Computed values

According to optB86b-vdW, AlGa3PAs3 (Pmm2) ((001)-plane biaxial strain: +1.5%) has an elastic strain energy of 3.497 meV/atom and a ⟨σ∥⟩ (tension positive) of 1.624 GPa.
At the revTPSS level, Cu2Sn3Al (Fmm2) (-1.2% uniaxial strain parallel to [010]) shows a D(E) averaged from about 0.2 eV below to about 0.2 eV above EF of 0.362 states/eV per atom.
At the MS0 level, InScCl4Br2 (C2) (remark: doubtful) shows a hole effective mass (harmonic mean over directions) of 2.038 m₀.
According to OFR2, CsCl-type RuV (+3% uniaxial strain parallel to [111]) has a volume of 13.3 Å³ per atom. In experiments on unstrained RuV (Pm-3m), the volume is 13.50 Å³/atom (diffraction).
At the HISS level, Rb2In2PbSn (P4mm) (remark: doubtful) shows a D(E) averaged from about 0.2 eV below to about 0.2 eV above EF of 0.159 states/eV per atom.
At the r²SCAN level, YCu2Ga2 (I4/mmm) shows a volume of 16.8 Å³ per atom.
According to PBEsol, NbHfAsP (P-6m2) has an incompressibility of 159 GPa.
At the PBEsol level, Ga3In4Sb3As4 (R3m) shows a lattice constant a of 4.310 Å, a cell length c of 74.19 Å, a density of 5.566 g/cm^3 and a mean nearest-neighbor separation of 2.592 Å.